Simulation summary

Q: What does DFT (r2SCAN) give for Ir3RhIn4(100) [I4/mmm, No. 139] (thickness t = 4.6 Å) (remark: doubtful)?
A: The density of states within about 0.2 eV of the Fermi level is 0.842 states/eV per atom.

Q: What does hybrid DFT (HSE06) give for Ta2AlRh5 [Fmm2, No. 42] (closely spaced impurity pair) (remark: doubtful: it includes the strain energy of another functional's geometry)?
A: The interaction energy of the pair (negative for attraction) is 0.806 eV.

Task: estimate the WC+SOC result for the (0001) surface of NbGe2 [P6422] (13.5 Å film).
Answer: work function 4.30 eV

Q: What does BEEF-vdW give for TiMn7In [Imm2, No. 44] (remark: doubtful)?
A: The theoretical band gap is 0.00 eV.

Task: estimate the DFT (r2SCAN) result for ZnMoO4 (zinc molybdate) [C2/c, No. 15].
Answer: theoretical band gap 2.82 eV
In the lab, ZnMoO4 (P2/c) shows an optical gap of 3.17 eV (at an unstated temperature, by optical absorption, on a powder of microcrystals).

Task: estimate the DFT (r2SCAN) result for LaBiIn2O6 [Pmn2_1, No. 31].
Answer: mean electron effective mass 0.97 m_e

Q: What does DFT (r2SCAN) give for IrRhCoCu(11-20) [P3m1, No. 156] (thickness t = 7.9 Å)?
A: The net magnetic moment is 0.86 μB/atom.

Task: estimate the hybrid DFT (HSE06) result for Mo incorporated on the Ti sublattice (Mo(Ti)) in β-Ti3Au (sublattice concentration 1/24).
Answer: substitution energy 0.33 eV

Task: estimate the vdW-DF3-opt2 result for a nanosheet of ScOI (scandium oxyiodide) [C2/m, No. 12] (1L).
Answer: ionization energy 5.87 eV

Q: What does hybrid DFT (HSE06) give for a neutral vacancy on the Cu sublattice (V(Cu)) (5-fold site) in K2Y4Cu4Se9 [C2/m, No. 12] (supercell size: 38 atoms, reference: pure elements) (remark: doubtful: it includes the strain energy of another functional's geometry)?
A: The formation energy is 1.10 eV.

Q: What does DFT (PBEsol) give for Ir3Rh3Pt(10-11) [R-3, No. 148] (thickness t = 11.2 Å)?
A: The work function is 4.95 eV.

Q: What does DFT (r2SCAN) give for Se incorporated on the O sublattice (Se(O)) (next to 2 Ir) in Y2Ir2O7 (yttrium iridate) [Fd-3m, No. 227] (sublattice concentration 1/28)?
A: The substitution energy is 4.67 eV.

Task: estimate the HISS+SOC result for a (10-10) slab of Pd2AuCuSn4 (about 11 Å thick, with indium in place of the outermost tin).
Answer: work function 4.07 eV

Q: What does EAM (force field) give for Ti2MoNi [P4/mmm, No. 123]?
A: The volume is 15.5 Å³/atom.

Q: What does DFT (r2SCAN) give for La8As2PNS3 [C2/m, No. 12]?
A: The formation energy is -1.89 eV/atom.

Q: What does DFT (PBEsol) give for SrOsO3(001) [C2/m, No. 12] (thickness t = 12.3 Å)?
A: The ionization energy is 4.19 eV.

Q: What does r2SCAN-L give for Re incorporated on the Ta sublattice (Re(Ta)) (site 2 of 2) in 6R-tantalum diselenide (sublattice concentration 1/8)?
A: The density of states within about 0.4 eV of the Fermi level is 0.366 states/eV per atom.

Task: estimate the DFT (r2SCAN) result for GdHg(110) [Pm-3m, No. 221] (thickness t = 10.4 Å).
Answer: net magnetic moment 3.96 μB/atom

Q: What does r2SCAN+rVV10 give for W6Ni7 [R-3m]?
A: The volume is 12.6 Å³/atom.

Q: What does hybrid DFT (HSE06) give for Sb incorporated on the Zn sublattice (Sb(Zn)) (next to 4 S) in Zn3S2Se [P31m, No. 157] (16.7% Sb doping)?
A: The theoretical gap between filled and empty levels is 0.000 eV.

Q: What does MACE-MPA-0 (machine-learned potential) give for Au incorporated on the Ag sublattice (Au(Ag)) (site 2 of 3) in Ag2Cu [P-3m1, No. 164] (sublattice concentration 1/24)?
A: The substitution energy is -0.19 eV.

Q: What does DFT (PBEsol) give for Cr incorporated on the Nb sublattice (Cr(Nb)) in NbAs2 (niobium diarsenide) [C2/m, No. 12] (16.7% Cr doping) (remark: doubtful)?
A: The net spin moment of the cell is 0.259 μB and the largest spin moment on one atom is 0.309 μB.

Q: What does MACE-MPA-0 (machine-learned potential) give for a neutral vacancy on the O sublattice (V(O)) (next to 1 Cd, 1 Mg and 2 Sn) in Mg3CdSn2O8 [Imm2, No. 44] (supercell size: 28 atoms, reference: pure elements)?
A: The formation energy is 4.60 eV.

Task: estimate the mBEEF result for a neutral vacancy on the Al sublattice (V(Al)) in BaAl2O4 (barium aluminate) [Ama2, No. 40] (supercell size: 42 atoms).
Answer: net spin moment of the cell 3 μB and largest spin moment on one atom 0.676 μB